Calculated properties

Calculations on zinc-blende InP in F-43m with r²SCAN yield a volume of 25.8 Å³/atom. As measured, it has a volume of 25.03 Å³/atom (diffraction).

Calculations on Pd2YMg in Fm-3m, no. 225 with PBEsol yield a volume of 18.5 Å³/atom.

Calculations on Ba2SrSeO6 in Fm-3m with LDA yield a volume of 14.0 Å³/atom.

Calculations on ZnTi4 in I4/mmm, no. 139 with PBEsol (remark: doubtful: it relaxed to a cell whose proportions differ from the given one's by over 8%) yield a volume of 16.0 Å³/atom.

With LDA, we obtain for Cs2RbAsF6 in Fm-3m a volume of 19.0 Å³/atom.

With PBEsol, we obtain for monoclinic BiBa2SbO6 (uniaxial strain ε = +1% along [100]) a volume of 15.6 Å³/atom. As measured, unstrained BiBa2SbO6 (C2/m) has a volume of 15.54 Å³/atom (diffraction).

Calculations on ordered Cd0.6Zn0.4Te in R3m, no. 160 with WC yield a volume of 32.1 Å³/atom.

With r²SCAN, we obtain for NiSiO3 in R-3 a volume of 8.7 Å³/atom.

Calculations on VSb2 in I4/mcm, no. 140 with HISS yield a volume of 19.3 Å³/atom. When it is measured, the volume is 20.18 Å³/atom (293 K, diffraction).

With r2SCAN+SOC, we obtain for Cd4KSb3 in P4/mmm, no. 123 a volume of 31.2 Å³/atom.

Calculations on rock-salt HfC in Fm-3m with PBEsol yield a volume of 12.2 Å³/atom.

With LDA, we obtain for V2H in C222, no. 21 a volume of 9.2 Å³/atom.

With PET-OMAD-S (machine-learned potential), we obtain for Cu3Si2 in C2/m a volume of 12.1 Å³/atom.

Calculations on ordered Sr0.5Ca0.5Br in R-3m, no. 166 with r2SCAN-L yield a volume of 39.4 Å³/atom.

With PBEsol, we obtain for Ga7As6Sb in I-4m2, no. 119 a volume of 23.5 Å³/atom.

Calculations on C40 TaGe2 with r²SCAN yield a volume of 16.0 Å³/atom. As measured, TaGe2 (P6222) has a volume of 15.79 Å³/atom (diffraction).